Calculated properties

GFN1-xTB (tight binding) gives ZrSe3 in No. 11 a cell volume per atom of 22.0 Å³/atom. In experiments on it, the volume is 23.89 Å³/atom (diffraction). GGA-PBEsol predicts that InGaSe2 in Pmn21 has a cell volume per atom of 23.6 Å³/atom. r2SCAN+D3(BJ)-ATM+SOC gives VSn2S3Se3 in No. 146 (-1.2% biaxial strain in the (0001) plane) a cell volume per atom of 23.0 Å³/atom. GGA-PBEsol gives Y2Au2In in No. 65 a lowest zone-centre optic mode frequency (negative when imaginary) of 64.12 cm-1. HISS gives K2LaBiTe4 in P2/m a calculated E_gap of 2.27 eV. r²SCAN gives BaLa2Ag3 in P4/mmm an electronic density of states near the Fermi level (within about 0.2 eV) of 0.861 states/eV per atom, an intraband plasma frequency ω_p (isotropic average) of 4.223 eV, a free-carrier plasma energy in the ab plane of 4.608 eV, an intraband plasma frequency ω_p (E ∥ c) of 3.322 eV, a ⟨ρλ⟩ (orientational average) of 13.45 10⁻¹⁶ Ω m² and an ab-plane ρ × λ of 11.47 10⁻¹⁶ Ω m². TASK gives BaSrS2O8 in P-3m1 a conduction-band effective mass of 0.71 m₀. HSE predicts that ZrTiGe in No. 129 has an electronic density of states near the Fermi level (within about 0.4 eV) of 0.607 states/eV per atom and a maximum phonon frequency at Γ (simulation cell) of 340.6 cm-1. PET-MAD-S 1.6 (machine-learned potential) gives CsNS3 in No. 160 a formation enthalpy of -0.13 eV/atom. SOGGA gives Mg2Pb2S3Se in No. 160 a cell volume per atom of 28.2 Å³/atom. GGA-PBEsol predicts that NbFePt2 in No. 123 has a longitudinal wave speed c_L in a polycrystal of 5.406 km s⁻¹, a S-wave velocity of the polycrystalline material of 3.065 km s⁻¹ and a Debye temperature from elastic constants of 418.3 K. HSE gives KTlLi3I5 in Cm a formation enthalpy of -1.34 eV/atom.